Relaxed structures from a DFT study of Cu on Ge's site in GeO2 (P3121)

They can include metastable forms and reference structures, such as a clean host or a free molecule. Learned potentials proposed many of the starting structures, and made any amorphous part.

A periodic cell (CuGe23O48, charge +5), relaxed in HSE06 with forces of up to 0.27 eV/Å left:
72
Lattice="-4.9875 -8.6387 0 -9.9751 0 0 0 0 -11.3487" pbc="T T T"
Ge -8.626 -6.281 -11.331
O -4.636 -4.246 -11.117
O -1.54 -0.355 -10.801
O -9.144 -4.727 -10.719
O -11.345 -3.071 -10.085
O -8.754 -7.407 -10.028
O -6.22 -2.832 -9.828
O -13.968 -8.155 -9.698
O -7.915 0.001 -9.715
Ge -10.368 -4.379 -9.584
Ge -2.676 -0.007 -9.507
Ge -5.267 -4.261 -9.342
O -6.114 -5.71 -9.056
O -3.627 -1.403 -9.098
O -11.3 -5.614 -8.87
O -8.993 -2.181 -8.764
O -11.441 -8.398 -8.296
Cu -7.503 -1.255 -8.322
O -9.143 -3.485 -8.22
O -6.784 -8.214 -8.056
O -4.141 -3.938 -8.099
Ge -3.524 -2.353 -7.661
Ge -11.075 -6.825 -7.615
Ge -6.064 -6.716 -7.605
O -9.378 -6.754 -7.209
O -4.427 -6.964 -7.101
O -1.929 -2.583 -7.028
O -7.096 -2.488 -6.841
Ge -8.705 -3.15 -6.464
O -4.456 -1.603 -6.378
O -6.938 -5.843 -6.336
O -11.887 -6.245 -6.206
O -9.519 -1.747 -5.95
Ge -8.53 -6.269 -5.802
Ge -13.535 -6.386 -5.694
Ge -1.265 -1.824 -5.621
Ge -5.926 -1.833 -5.541
O -9.139 -4.52 -5.376
O -1.798 -0.238 -5.215
O -4.078 -4.799 -5.148
O -6.581 -0.34 -5.014
O -13.778 -7.427 -4.323
O -8.755 -7.14 -4.34
O -6.079 -3.017 -4.289
O -11.374 -2.949 -4.278
Ge -5.162 -4.419 -3.876
Ge -7.771 -8.493 -3.837
Ge -10.298 -4.19 -3.776
Ge -12.682 -8.619 -3.693
O -11.156 -5.644 -3.476
O -3.763 -1.26 -3.441
O -6.292 -5.583 -3.323
O -8.564 -1.407 -3.229
O -9.204 -3.942 -2.482
O -6.843 -8.188 -2.402
O -4.099 -3.921 -2.365
O -11.864 -8.07 -2.259
Ge -11.13 -6.538 -1.955
Ge -3.488 -2.164 -2.004
Ge -6.232 -6.643 -1.926
Ge -8.512 -2.459 -1.856
O -4.543 -6.651 -1.444
O -6.893 -2.925 -1.38
O -1.902 -2.486 -1.44
O -9.562 -6.834 -1.334
Ge -3.749 -5.195 -1.028
O -12.059 -5.523 -0.799
O -4.513 -1.617 -0.7
O -7.024 -5.963 -0.555
O -9.33 -1.825 -0.461
Ge -5.743 -2.692 -0.154
Ge -11.008 -1.909 -0.017

A periodic cell (CuGe23O48, charge +5), relaxed in HSE06 with forces of up to 0.17 eV/Å left:
72
Lattice="-4.9875 -8.6387 0 -9.9751 0 0 0 0 -11.3487" pbc="T T T"
Ge -8.648 -6.269 -11.314
O -4.646 -4.244 -11.102
O -1.647 -0.368 -10.85
O -9.182 -4.707 -10.748
O -11.375 -3.065 -10.067
O -12.848 -8.491 -10.031
O -13.921 -7.992 -10.026
O -8.764 -7.365 -9.979
O -6.213 -2.814 -9.807
Ge -10.339 -4.325 -9.55
Ge -2.702 0.001 -9.504
Ge -5.263 -4.266 -9.332
O -3.68 -1.37 -9.062
O -6.12 -5.708 -9.047
O -11.274 -5.606 -8.875
O -8.976 -2.243 -8.812
Cu -7.361 -1.387 -8.49
O -11.301 -8.418 -8.222
O -9.149 -3.561 -8.218
O -6.757 -8.234 -8.078
O -4.138 -3.936 -8.094
Ge -11.025 -6.727 -7.576
Ge -6.051 -6.735 -7.609
Ge -3.538 -2.347 -7.644
O -4.412 -6.965 -7.105
O -9.35 -6.764 -7.148
O -1.942 -2.579 -7.021
O -7.069 -2.589 -6.801
Ge -8.71 -3.126 -6.487
O -4.494 -1.61 -6.376
O -6.894 -5.87 -6.313
O -11.894 -6.235 -6.185
O -9.528 -1.734 -5.959
Ge -8.485 -6.238 -5.756
Ge -13.553 -6.39 -5.686
Ge -1.27 -1.818 -5.618
Ge -5.953 -1.874 -5.519
O -9.132 -4.505 -5.372
O -1.816 -0.236 -5.213
O -4.103 -4.807 -5.138
O -6.605 -0.364 -5.027
O -13.779 -7.427 -4.313
O -8.735 -7.116 -4.302
O -11.373 -2.95 -4.28
O -6.052 -2.994 -4.206
Ge -7.769 -8.491 -3.819
Ge -5.169 -4.428 -3.848
Ge -10.295 -4.191 -3.784
Ge -12.684 -8.628 -3.696
O -11.149 -5.648 -3.475
O -3.765 -1.256 -3.431
O -6.297 -5.598 -3.3
O -8.566 -1.414 -3.224
O -9.211 -3.947 -2.48
O -6.832 -8.205 -2.386
O -11.859 -8.076 -2.267
O -4.11 -3.933 -2.345
Ge -11.128 -6.543 -1.956
Ge -3.5 -2.167 -1.998
Ge -6.243 -6.654 -1.898
Ge -8.54 -2.46 -1.846
O -4.555 -6.655 -1.413
O -1.923 -2.518 -1.431
O -9.569 -6.857 -1.314
O -6.929 -2.942 -1.347
Ge -3.749 -5.201 -1.013
O -12.062 -5.538 -0.794
O -4.533 -1.621 -0.696
O -7.038 -5.971 -0.53
O -9.37 -1.811 -0.469
Ge -5.758 -2.696 -0.151
Ge -11.041 -1.915 -0.009

A periodic cell (CuGe23O48, charge +4, net moment 1 μB), relaxed in HSE06 with forces of up to 0.19 eV/Å left:
72
Lattice="-4.9875 -8.6387 0 -9.9751 0 0 0 0 -11.3487" pbc="T T T"
Ge -8.754 -6.29 -11.345
Ge -11.072 -1.976 -11.317
O -6.378 -0.337 -11.114
O -9.33 -4.765 -10.793
O -4.193 -4.544 -10.831
O -1.764 -0.436 -10.846
O -8.934 -7.487 -10.014
O -6.296 -2.917 -9.997
O -11.227 -2.956 -9.883
O -13.175 -8.582 -9.777
Cu -10.645 -8.563 -9.498
Ge -5.291 -4.274 -9.502
Ge -2.697 -0.002 -9.461
Ge -10.278 -4.321 -9.411
O -8.742 -0.782 -9.165
O -6.231 -5.651 -9.044
O -11.291 -5.668 -8.905
O -3.911 -1.166 -8.909
O -6.737 -8.175 -8.099
O -9.18 -4.06 -8.08
O -4.355 -3.857 -8.103
O -11.342 -8.227 -7.789
Ge -6.065 -6.64 -7.619
Ge -3.754 -2.334 -7.567
Ge -11.095 -6.463 -7.382
O -4.423 -6.858 -7.105
O -2.098 -2.531 -7.112
O -9.443 -6.809 -6.988
O -7.04 -2.901 -6.68
Ge -8.713 -3.255 -6.647
O -6.9 -5.966 -6.226
O -9.586 -1.862 -6.151
O -4.59 -1.627 -6.223
O -12.021 -5.873 -6.088
Ge -1.296 -1.914 -5.702
Ge -8.488 -6.279 -5.643
Ge -3.699 -6.234 -5.646
Ge -6.129 -1.958 -5.505
O -9.118 -4.567 -5.302
O -1.814 -0.345 -5.199
O -4.321 -4.707 -5.087
O -6.847 -0.43 -5.136
O -11.402 -3.051 -4.369
O -13.839 -7.304 -4.293
O -8.705 -7.236 -4.232
O -6.1 -2.888 -4.024
Ge -12.836 -8.629 -3.781
Ge -7.746 -8.632 -3.785
Ge -10.281 -4.248 -3.847
Ge -5.303 -4.378 -3.713
O -11.075 -5.742 -3.548
O -3.73 -1.38 -3.342
O -8.848 -1.316 -3.27
O -6.423 -5.571 -3.18
O -9.295 -3.918 -2.476
O -6.794 -8.284 -2.374
O -11.846 -8.186 -2.419
O -4.143 -4.054 -2.261
Ge -11.129 -6.658 -2.058
Ge -6.286 -6.718 -1.854
Ge -8.68 -2.388 -1.918
Ge -3.517 -2.34 -1.929
O -7.028 -2.724 -1.455
O -4.602 -6.759 -1.4
O -1.923 -2.652 -1.361
O -9.587 -6.982 -1.347
O -12.032 -5.699 -0.892
Ge -3.735 -5.361 -0.908
O -4.455 -1.794 -0.585
O -9.422 -1.78 -0.465
O -7.093 -6.121 -0.437
Ge -6.105 -2.105 -0.165

A periodic cell (CuGe23O48, charge +4, net moment 1 μB), relaxed in HSE06 with forces of up to 0.20 eV/Å left:
72
Lattice="-4.9875 -8.6387 0 -9.9751 0 0 0 0 -11.3487" pbc="T T T"
Ge -8.752 -6.292 -11.346
Ge -11.067 -1.973 -11.311
O -6.421 -0.359 -11.127
O -9.333 -4.762 -10.806
O -4.199 -4.521 -10.844
O -1.751 -0.431 -10.831
O -8.934 -7.47 -10
O -6.302 -2.915 -9.995
O -11.216 -2.951 -9.873
O -13.216 -8.636 -9.664
Ge -7.69 -8.636 -9.458
Cu -10.666 -8.546 -9.507
Ge -5.293 -4.271 -9.502
Ge -10.274 -4.329 -9.418
O -6.235 -5.651 -9.053
O -8.806 -0.829 -9.07
O -11.277 -5.686 -8.912
O -3.919 -1.165 -8.923
O -6.74 -8.174 -8.095
O -9.191 -4.077 -8.071
O -4.354 -3.856 -8.107
O -11.395 -8.196 -7.867
Ge -6.067 -6.636 -7.624
Ge -3.756 -2.327 -7.579
Ge -11.078 -6.461 -7.374
O -4.417 -6.84 -7.125
O -2.105 -2.529 -7.108
O -9.438 -6.806 -6.957
O -7.036 -2.92 -6.683
Ge -8.712 -3.263 -6.648
O -6.887 -5.969 -6.221
O -9.584 -1.866 -6.161
O -4.601 -1.611 -6.243
O -12.019 -5.857 -6.095
Ge -3.699 -6.227 -5.661
Ge -1.292 -1.915 -5.704
Ge -8.473 -6.275 -5.63
Ge -6.126 -1.966 -5.514
O -9.103 -4.56 -5.292
O -6.849 -0.432 -5.165
O -1.796 -0.345 -5.192
O -4.318 -4.703 -5.088
O -11.394 -3.052 -4.371
O -13.84 -7.31 -4.317
O -8.692 -7.236 -4.22
O -6.092 -2.88 -4.024
Ge -12.831 -8.628 -3.801
Ge -7.731 -8.632 -3.781
Ge -10.273 -4.246 -3.848
Ge -5.296 -4.373 -3.711
O -11.065 -5.741 -3.548
O -3.718 -1.381 -3.343
O -8.842 -1.314 -3.278
O -6.41 -5.57 -3.179
O -9.288 -3.917 -2.476
O -6.778 -8.284 -2.373
O -11.843 -8.187 -2.436
O -4.135 -4.054 -2.264
Ge -11.125 -6.66 -2.063
Ge -6.276 -6.716 -1.853
Ge -8.679 -2.382 -1.922
Ge -3.516 -2.338 -1.927
O -7.03 -2.735 -1.462
O -4.595 -6.759 -1.388
O -9.596 -7.005 -1.331
O -1.927 -2.653 -1.347
O -12.025 -5.701 -0.891
Ge -3.728 -5.357 -0.906
O -4.466 -1.784 -0.594
O -9.42 -1.772 -0.467
O -7.096 -6.116 -0.445
Ge -6.113 -2.114 -0.171

A periodic cell (CuGe23O48, charge -3), relaxed in HSE06:
72
Lattice="-4.9875 -8.6387 0 -9.9751 0 0 0 0 -11.3487" pbc="T T T"
Ge -3.717 -6.261 -11.319
Ge -11.064 -2.046 -11.283
O -6.597 -0.137 -10.968
O -4.299 -4.641 -10.911
O -9.251 -4.771 -10.778
O -1.702 -0.483 -10.833
O -14.052 -7.328 -10.073
O -8.656 -7.341 -9.984
O -11.305 -3.153 -9.955
O -6.252 -2.849 -10.013
Cu -12.782 -8.618 -9.451
Ge -7.631 -8.636 -9.457
Ge -5.271 -4.197 -9.538
Ge -10.256 -4.433 -9.378
O -6.316 -5.48 -8.959
O -11.235 -5.781 -8.897
O -3.664 -1.295 -8.927
O -9.049 -1.302 -8.845
O -6.681 -8.153 -8.087
O -4.261 -3.865 -8.139
O -11.575 -8.491 -7.95
O -9.282 -3.988 -8.01
Ge -11.072 -6.928 -7.553
Ge -6.065 -6.59 -7.637
Ge -8.694 -2.37 -7.601
Ge -3.615 -2.362 -7.558
O -9.382 -6.94 -7.058
O -4.428 -6.816 -7.108
O -7.039 -2.682 -7.066
O -1.999 -2.658 -6.98
O -11.875 -6.132 -6.176
O -6.913 -6.004 -6.211
O -4.508 -1.7 -6.215
O -9.433 -1.859 -6.069
Ge -6.181 -1.921 -5.769
Ge -13.537 -6.259 -5.704
Ge -8.559 -6.259 -5.7
Ge -11.086 -2.024 -5.612
O -4.151 -4.701 -5.17
O -9.209 -4.756 -5.116
O -1.723 -0.462 -5.141
O -6.769 -0.41 -5.143
O -13.793 -7.345 -4.35
O -6.242 -2.985 -4.366
O -8.705 -7.335 -4.323
O -11.253 -3.08 -4.231
Ge -5.208 -4.274 -3.84
Ge -7.782 -0.002 -3.785
Ge -2.717 -0.006 -3.784
Ge -10.191 -4.373 -3.727
O -6.269 -5.569 -3.343
O -11.227 -5.66 -3.2
O -8.805 -1.298 -3.224
O -3.719 -1.316 -3.248
O -11.762 -8.231 -2.424
O -6.714 -8.186 -2.425
O -9.14 -3.939 -2.395
O -4.236 -3.889 -2.445
Ge -6.105 -6.622 -1.957
Ge -8.556 -2.379 -1.864
Ge -3.586 -2.384 -1.863
Ge -11.174 -6.721 -1.794
O -4.451 -6.781 -1.5
O -1.94 -2.642 -1.351
O -6.896 -2.505 -1.383
O -9.501 -6.943 -1.346
O -6.992 -5.986 -0.587
O -12.034 -5.957 -0.499
O -9.428 -1.821 -0.465
O -4.406 -1.691 -0.508
Ge -8.608 -6.276 -0.007
Ge -6.096 -1.701 -0.009

A periodic cell (CuGe23O48, charge +1), relaxed in HSE06 with forces of up to 0.26 eV/Å left:
72
Lattice="-4.9875 -8.6387 0 -9.9751 0 0 0 0 -11.3487" pbc="T T T"
Ge -8.718 -6.261 -11.331
Ge -11.095 -1.977 -11.28
O -6.824 -0.305 -11.122
O -9.34 -4.735 -10.814
O -4.172 -4.515 -10.827
O -1.723 -0.414 -10.818
O -8.758 -7.328 -9.961
O -6.313 -2.892 -10.034
O -11.299 -3.038 -9.911
Ge -5.275 -4.177 -9.501
Cu -11.889 -8.599 -9.406
Ge -7.667 -8.576 -9.439
Ge -10.295 -4.367 -9.404
O -6.196 -5.568 -9.021
O -8.889 -1.537 -9.027
O -8.632 -0.23 -9.03
O -11.239 -5.729 -8.885
O -3.724 -1.221 -8.917
O -6.64 -8.132 -8.105
O -4.307 -3.808 -8.109
O -9.26 -3.97 -8.048
O -11.474 -8.302 -7.733
Ge -6.017 -6.586 -7.605
Ge -3.611 -2.313 -7.573
Ge -8.634 -2.467 -7.474
Ge -10.985 -6.685 -7.425
O -4.356 -6.748 -7.128
O -1.978 -2.604 -7.059
O -9.294 -6.785 -7.034
O -6.974 -2.631 -7.01
O -6.811 -5.969 -6.171
O -9.469 -1.713 -6.163
O -4.454 -1.694 -6.179
O -11.857 -5.956 -6.101
Ge -13.51 -6.254 -5.676
Ge -1.142 -1.979 -5.669
Ge -6.088 -1.94 -5.665
Ge -8.454 -6.203 -5.645
O -1.742 -0.433 -5.165
O -9.077 -4.664 -5.126
O -6.731 -0.449 -5.092
O -4.111 -4.728 -5.037
O -13.781 -7.373 -4.365
O -8.681 -7.307 -4.299
O -11.25 -3.059 -4.316
O -6.145 -3 -4.257
Ge -10.194 -4.35 -3.828
Ge -5.245 -4.387 -3.794
Ge -7.801 -0.042 -3.791
Ge -2.756 -0.042 -3.821
O -11.187 -5.71 -3.415
O -6.35 -5.608 -3.293
O -3.738 -1.407 -3.321
O -8.828 -1.341 -3.27
O -6.806 -8.272 -2.399
O -11.82 -8.22 -2.422
O -9.3 -3.958 -2.388
O -4.196 -4.033 -2.253
Ge -11.149 -6.694 -1.98
Ge -6.293 -6.696 -1.925
Ge -8.667 -2.418 -1.904
Ge -3.596 -2.314 -1.858
O -7.004 -2.678 -1.455
O -4.62 -6.74 -1.417
O -9.584 -6.978 -1.312
O -2.011 -2.655 -1.293
Ge -3.762 -5.346 -0.898
O -12.079 -5.761 -0.808
O -7.107 -5.992 -0.573
O -4.539 -1.701 -0.574
O -9.482 -1.777 -0.511
Ge -6.223 -1.872 -0.122

A periodic cell (CuGe23O48, charge +1), relaxed in HSE06 with forces of up to 0.63 eV/Å left:
72
Lattice="-4.9875 -8.6387 0 -9.9751 0 0 0 0 -11.3487" pbc="T T T"
Ge -8.71 -6.267 -11.332
Ge -11.094 -1.992 -11.283
O -6.817 -0.294 -11.141
O -9.332 -4.744 -10.806
O -4.189 -4.519 -10.838
O -1.723 -0.43 -10.818
O -8.753 -7.334 -9.962
O -6.311 -2.873 -10.028
O -11.297 -3.052 -9.913
Ge -5.28 -4.172 -9.511
Cu -11.886 -8.562 -9.413
Ge -7.664 -8.58 -9.44
Ge -10.302 -4.387 -9.404
O -6.2 -5.562 -9.02
O -8.944 -1.567 -9.009
O -8.725 -0.268 -8.988
O -11.24 -5.743 -8.878
O -3.727 -1.218 -8.916
O -6.635 -8.127 -8.109
O -4.3 -3.812 -8.123
O -9.261 -3.999 -8.046
O -11.482 -8.292 -7.713
Ge -6.018 -6.578 -7.606
Ge -3.614 -2.317 -7.58
Ge -10.977 -6.696 -7.41
Ge -8.64 -2.517 -7.437
O -4.354 -6.745 -7.139
O -1.979 -2.602 -7.064
O -9.281 -6.767 -7.028
O -6.977 -2.643 -7.001
O -6.802 -5.964 -6.167
O -9.478 -1.718 -6.162
O -4.452 -1.702 -6.181
O -11.854 -5.94 -6.099
Ge -13.506 -6.252 -5.687
Ge -1.154 -1.981 -5.667
Ge -6.085 -1.931 -5.663
Ge -8.445 -6.191 -5.637
O -1.746 -0.429 -5.173
O -9.056 -4.648 -5.114
O -6.736 -0.446 -5.09
O -4.119 -4.728 -5.048
O -13.787 -7.372 -4.378
O -8.678 -7.299 -4.297
O -11.25 -3.06 -4.314
O -6.138 -2.988 -4.252
Ge -5.251 -4.388 -3.806
Ge -10.186 -4.343 -3.822
Ge -7.807 -0.034 -3.791
Ge -2.755 -0.035 -3.825
O -11.164 -5.716 -3.421
O -6.359 -5.601 -3.292
O -3.732 -1.405 -3.331
O -8.826 -1.336 -3.262
O -6.801 -8.274 -2.404
O -11.825 -8.208 -2.428
O -9.301 -3.95 -2.379
O -4.191 -4.028 -2.268
Ge -11.148 -6.689 -1.977
Ge -6.284 -6.699 -1.928
Ge -8.655 -2.413 -1.896
Ge -3.592 -2.307 -1.866
O -4.608 -6.741 -1.437
O -6.993 -2.676 -1.45
O -9.582 -6.975 -1.312
O -2.006 -2.657 -1.304
Ge -3.764 -5.336 -0.919
O -12.08 -5.746 -0.817
O -7.095 -6.006 -0.569
O -4.525 -1.702 -0.573
O -9.477 -1.783 -0.501
Ge -6.215 -1.851 -0.122

A periodic cell (CuGe23O48, charge +2, net moment 3 μB), relaxed in HSE06 with forces of up to 0.17 eV/Å left:
72
Lattice="-4.9875 -8.6387 0 -9.9751 0 0 0 0 -11.3487" pbc="T T T"
Ge -8.656 -6.257 -11.343
Ge -11.062 -2.003 -11.28
O -6.612 -0.26 -11.176
O -9.305 -4.742 -10.824
O -4.085 -4.549 -10.822
O -1.718 -0.452 -10.812
O -6.257 -2.903 -10.054
O -8.761 -7.338 -9.994
O -11.237 -3.045 -9.894
Ge -7.717 -8.613 -9.466
Cu -12.019 -8.525 -9.531
Ge -5.24 -4.21 -9.544
Ge -10.256 -4.395 -9.41
O -9.274 -0.017 -9.274
O -6.166 -5.613 -9.097
O -3.77 -1.261 -8.955
O -11.25 -5.718 -8.9
O -9.552 -1.069 -8.789
O -6.765 -8.123 -8.083
O -9.127 -4.034 -8.115
O -4.324 -3.853 -8.11
O -11.65 -8.311 -7.832
Ge -6.064 -6.591 -7.661
Ge -3.672 -2.334 -7.599
Ge -11.088 -6.735 -7.475
O -4.434 -6.81 -7.112
O -2.04 -2.594 -7.053
O -9.405 -6.872 -7.029
Ge -8.672 -3.289 -6.655
O -6.999 -2.92 -6.699
O -6.906 -5.907 -6.271
O -11.918 -5.961 -6.152
O -4.504 -1.663 -6.22
O -9.524 -1.909 -6.074
Ge -8.488 -6.305 -5.711
Ge -13.567 -6.24 -5.702
Ge -1.244 -1.95 -5.664
Ge -6.07 -1.954 -5.564
O -9.083 -4.581 -5.317
O -1.742 -0.37 -5.175
O -4.169 -4.701 -5.092
O -6.795 -0.453 -5.135
O -13.787 -7.32 -4.35
O -8.644 -7.236 -4.264
O -11.345 -3.058 -4.307
O -6.025 -2.895 -4.077
Ge -12.784 -8.625 -3.795
Ge -7.695 -8.622 -3.784
Ge -5.202 -4.367 -3.761
Ge -10.193 -4.245 -3.829
O -10.987 -5.734 -3.526
O -6.313 -5.588 -3.278
O -3.677 -1.364 -3.325
O -8.821 -1.26 -3.208
O -11.749 -8.173 -2.476
O -9.164 -3.891 -2.499
O -6.74 -8.245 -2.383
O -4.093 -4.035 -2.271
Ge -11.04 -6.669 -2.038
Ge -6.216 -6.671 -1.898
Ge -8.587 -2.358 -1.873
Ge -3.504 -2.306 -1.886
O -9.476 -6.942 -1.373
O -4.535 -6.731 -1.431
O -6.933 -2.636 -1.44
O -1.904 -2.653 -1.349
O -11.972 -5.692 -0.913
Ge -3.672 -5.33 -0.927
O -4.408 -1.748 -0.554
O -7.028 -5.983 -0.541
O -9.414 -1.811 -0.442
Ge -6.096 -1.87 -0.116

A periodic cell (CuGe23O48, charge +2, net moment 1 μB), relaxed in HSE06 with forces of up to 0.26 eV/Å left:
72
Lattice="-4.9875 -8.6387 0 -9.9751 0 0 0 0 -11.3487" pbc="T T T"
Ge -8.664 -6.27 -11.341
Ge -11.054 -2.013 -11.279
O -6.706 -0.284 -11.224
O -9.32 -4.759 -10.821
O -4.096 -4.55 -10.814
O -1.686 -0.454 -10.802
O -6.264 -2.874 -10.056
O -8.762 -7.355 -9.99
O -11.223 -3.041 -9.879
Ge -7.695 -8.617 -9.466
Cu -11.899 -8.543 -9.51
Ge -5.258 -4.194 -9.547
Ge -10.263 -4.41 -9.403
O -9.02 -0.014 -9.319
O -6.182 -5.598 -9.095
O -3.769 -1.25 -8.957
O -11.253 -5.739 -8.894
O -9.328 -1.056 -8.833
O -6.713 -8.135 -8.104
O -9.126 -4.044 -8.115
O -4.339 -3.839 -8.113
O -11.758 -8.264 -7.769
Ge -6.062 -6.584 -7.663
Ge -3.679 -2.327 -7.6
Ge -11.125 -6.728 -7.435
O -4.432 -6.789 -7.116
O -2.042 -2.583 -7.065
O -9.431 -6.876 -7.014
Ge -8.674 -3.29 -6.659
O -7.003 -2.918 -6.701
O -6.917 -5.918 -6.275
O -4.51 -1.654 -6.223
O -11.929 -5.904 -6.125
O -9.532 -1.91 -6.095
Ge -8.5 -6.305 -5.709
Ge -3.601 -6.227 -5.696
Ge -1.251 -1.949 -5.668
Ge -6.073 -1.95 -5.564
O -9.091 -4.583 -5.313
O -1.745 -0.368 -5.177
O -4.194 -4.695 -5.088
O -6.8 -0.452 -5.135
O -13.797 -7.317 -4.351
O -8.647 -7.237 -4.262
O -11.348 -3.059 -4.317
O -6.036 -2.886 -4.076
Ge -12.793 -8.625 -3.801
Ge -7.697 -8.623 -3.785
Ge -10.205 -4.254 -3.833
Ge -5.214 -4.355 -3.749
O -11.004 -5.735 -3.516
O -6.321 -5.58 -3.264
O -3.674 -1.367 -3.325
O -8.822 -1.27 -3.219
O -11.751 -8.175 -2.491
O -9.181 -3.899 -2.501
O -6.743 -8.246 -2.383
O -4.099 -4.035 -2.267
Ge -11.049 -6.676 -2.034
Ge -6.225 -6.672 -1.895
Ge -8.589 -2.37 -1.885
Ge -3.513 -2.308 -1.883
O -6.94 -2.681 -1.456
O -9.485 -6.955 -1.368
O -4.544 -6.729 -1.423
O -1.914 -2.653 -1.34
O -11.979 -5.703 -0.9
Ge -3.676 -5.333 -0.915
O -4.43 -1.742 -0.565
O -7.034 -5.997 -0.529
O -9.41 -1.829 -0.448
Ge -6.127 -1.863 -0.147

A periodic cell (CuGe23O48, charge +5), relaxed in DD-RSH-CAM with forces of up to 0.21 eV/Å left:
72
Lattice="-4.9875 -8.6387 0 -9.9751 0 0 0 0 -11.3487" pbc="T T T"
Ge -8.626 -6.305 -11.337
Ge -11.03 -2.011 -11.328
O -4.648 -4.204 -11.148
O -1.508 -0.481 -10.726
O -9.138 -4.818 -10.624
O -8.686 -7.475 -10.102
O -11.303 -3.174 -10.054
O -13.964 -8.268 -9.891
O -7.981 -0.212 -9.89
O -6.193 -2.818 -9.849
Ge -10.377 -4.49 -9.541
Ge -2.637 -0.025 -9.499
Ge -5.236 -4.22 -9.378
O -6.04 -5.666 -9.067
O -3.583 -1.382 -9.047
O -11.239 -5.759 -8.842
O -8.909 -2.261 -8.765
Cu -7.523 -1.234 -8.302
O -9.094 -3.514 -8.175
O -6.776 -8.134 -8.094
O -4.149 -3.877 -8.134
O -11.359 -8.611 -7.948
Ge -11.094 -6.952 -7.558
Ge -6.072 -6.655 -7.633
Ge -3.525 -2.338 -7.64
O -9.43 -6.771 -7.135
O -4.498 -6.924 -7.041
O -1.954 -2.56 -7.001
O -7.151 -2.358 -6.839
Ge -8.709 -3.134 -6.46
O -6.992 -5.794 -6.421
O -4.442 -1.663 -6.342
O -11.954 -6.281 -6.243
O -9.551 -1.769 -5.955
Ge -8.525 -6.245 -5.814
Ge -13.562 -6.392 -5.679
Ge -5.931 -1.77 -5.565
Ge -1.274 -1.837 -5.61
O -9.12 -4.502 -5.388
O -1.81 -0.28 -5.196
O -4.073 -4.834 -5.093
O -6.547 -0.334 -4.928
O -8.662 -7.102 -4.359
O -6.067 -3.003 -4.383
O -13.758 -7.453 -4.345
O -11.323 -2.962 -4.294
Ge -5.165 -4.36 -3.892
Ge -7.741 -8.466 -3.84
Ge -10.251 -4.189 -3.825
Ge -12.672 -8.592 -3.668
O -11.076 -5.631 -3.497
O -3.713 -1.207 -3.398
O -6.285 -5.492 -3.312
O -8.521 -1.361 -3.17
O -9.176 -3.903 -2.552
O -6.815 -8.105 -2.446
O -4.139 -3.855 -2.385
O -11.889 -7.973 -2.273
Ge -6.247 -6.569 -1.961
Ge -11.143 -6.474 -1.976
Ge -3.518 -2.134 -1.992
Ge -8.527 -2.461 -1.865
O -4.586 -6.537 -1.467
O -1.995 -2.509 -1.355
O -9.623 -6.77 -1.296
O -6.938 -2.909 -1.342
Ge -3.775 -5.113 -1.074
O -12.101 -5.448 -0.892
O -4.571 -1.618 -0.732
O -7.071 -5.957 -0.602
O -9.397 -1.927 -0.49
Ge -5.767 -2.68 -0.168

A periodic cell (CuGe23O48, charge +5), relaxed in DD-RSH-CAM with forces of up to 0.47 eV/Å left:
72
Lattice="-4.9875 -8.6387 0 -9.9751 0 0 0 0 -11.3487" pbc="T T T"
Ge -8.669 -6.323 -11.338
O -4.671 -4.198 -11.118
O -1.623 -0.473 -10.763
O -9.276 -4.831 -10.686
O -13.838 -8.067 -10.207
O -7.868 -0.064 -10.182
O -11.381 -3.148 -10.068
O -8.707 -7.416 -10.037
O -6.177 -2.775 -9.809
Ge -10.599 -4.589 -9.685
Ge -2.671 0 -9.476
Ge -5.223 -4.201 -9.341
O -6.066 -5.619 -9.027
O -3.639 -1.324 -8.979
O -11.426 -5.807 -8.905
O -8.729 -2.613 -8.916
Cu -7.264 -1.262 -8.433
O -6.737 -8.133 -8.11
O -4.108 -3.856 -8.13
O -9.14 -3.558 -8.134
O -11.287 -8.53 -7.819
Ge -6.037 -6.659 -7.622
Ge -3.513 -2.316 -7.599
Ge -11.102 -6.894 -7.542
O -9.441 -6.493 -7.211
O -4.453 -6.899 -7.058
O -1.915 -2.531 -7.029
O -7.03 -2.532 -6.746
O -6.942 -5.843 -6.371
Ge -8.604 -3.135 -6.384
O -4.395 -1.698 -6.255
O -11.926 -6.196 -6.207
O -9.497 -1.76 -6.032
Ge -8.512 -6.233 -5.833
Ge -13.537 -6.38 -5.677
Ge -1.21 -1.838 -5.634
Ge -5.907 -1.801 -5.508
O -9.052 -4.491 -5.321
O -1.756 -0.293 -5.191
O -4.099 -4.839 -5.084
O -6.545 -0.361 -4.895
O -13.753 -7.455 -4.353
O -8.707 -7.171 -4.435
O -11.262 -2.966 -4.325
O -6.01 -2.96 -4.243
Ge -7.741 -8.488 -3.871
Ge -5.173 -4.384 -3.865
Ge -10.234 -4.204 -3.804
Ge -12.689 -8.609 -3.667
O -11.095 -5.621 -3.453
O -3.711 -1.225 -3.416
O -6.313 -5.506 -3.303
O -8.542 -1.382 -3.164
O -6.854 -8.106 -2.454
O -9.205 -3.913 -2.492
O -4.143 -3.886 -2.355
O -11.951 -7.978 -2.251
Ge -11.179 -6.495 -1.954
Ge -3.538 -2.146 -2.009
Ge -6.281 -6.581 -1.949
Ge -8.557 -2.456 -1.837
O -4.625 -6.543 -1.441
O -2.012 -2.524 -1.38
O -9.665 -6.84 -1.278
O -6.987 -2.917 -1.27
Ge -3.799 -5.13 -1.042
O -12.125 -5.477 -0.838
O -4.587 -1.624 -0.746
O -7.118 -5.964 -0.598
O -9.444 -1.907 -0.476
Ge -5.774 -2.674 -0.148
Ge -11.084 -1.983 0
